Calculated properties

Compound; Symmetry; Case; experimental value; Method; Result
TiFe6Ge6; #191; -; ordered moment 1.68 μB (for Fe, 2 K, powder neutron diffraction); PBE; "electronic DOS in a window of about ±0.4 eV centered on the Fermi energy 0.880 states/eV per atom; spin polarization near the Fermi level -16.76 %; maximum local spin moment 1.852 μB"
Ti5S8; #12; -; -; r2SCAN; electronic DOS in a window of about ±0.4 eV centered on the Fermi energy 0.537 states/eV per atom
Y2PtZn; #123; -; -; PBEsol; electronic DOS in a window of about ±0.4 eV centered on the Fermi energy 0.617 states/eV per atom
TiTaAl6; Cmmm; under +1.5% of biaxial strain in the (001) plane ({110} on the underlying tetragonal axes); -; LDA; electronic DOS in a window of about ±0.4 eV centered on the Fermi energy 0.312 states/eV per atom
Pd5InP; #123; point defect As_P, 25% As; -; MS2; electronic DOS in a window of about ±0.4 eV centered on the Fermi energy 0.205 states/eV per atom
SnSi5C4Ge2; #156; -; -; r²SCAN+D3(BJ)-ATM; electronic DOS in a window of about ±0.4 eV centered on the Fermi energy 0.126 states/eV per atom
TaNb3C3; R3m; neutral Ta vacancy, under +1.5% of biaxial strain in the (0001) plane (on the ordered crystal's own axes), 28-atom cell; -; PBE; electronic DOS in a window of about ±0.4 eV centered on the Fermi energy 0.514 states/eV per atom
Au2MgZnPt8; #8; -; -; PBE; electronic DOS in a window of about ±0.4 eV centered on the Fermi energy 0.714 states/eV per atom
Ti3Co; Pm-3m; -; -; PBEsol; "electronic DOS in a window of about ±0.4 eV centered on the Fermi energy 1.666 states/eV per atom; maximum phonon frequency at Γ (simulation cell) 312.4 cm⁻¹"
Mo6InAs; Pm-3; Si substituting for In, 1 in 4; -; r²SCAN+SOC; electronic DOS in a window of about ±0.4 eV centered on the Fermi energy 0.508 states/eV per atom
Ti2WMoTe8; #156; -; -; LDA; electronic DOS in a window of about ±0.4 eV centered on the Fermi energy 0.446 states/eV per atom
TiCoSi; #189; -; -; LDA; electronic DOS in a window of about ±0.4 eV centered on the Fermi energy 0.748 states/eV per atom